C3H6AuIN2S (P21/c): calculated and measured properties

### Volume
| source | value | notes |
|---|---|---|
| r2SCAN+rVV10 | 12.84 Å³/atom | calculated |
| expt. | 13.27 Å³/atom | 173 K, diffraction |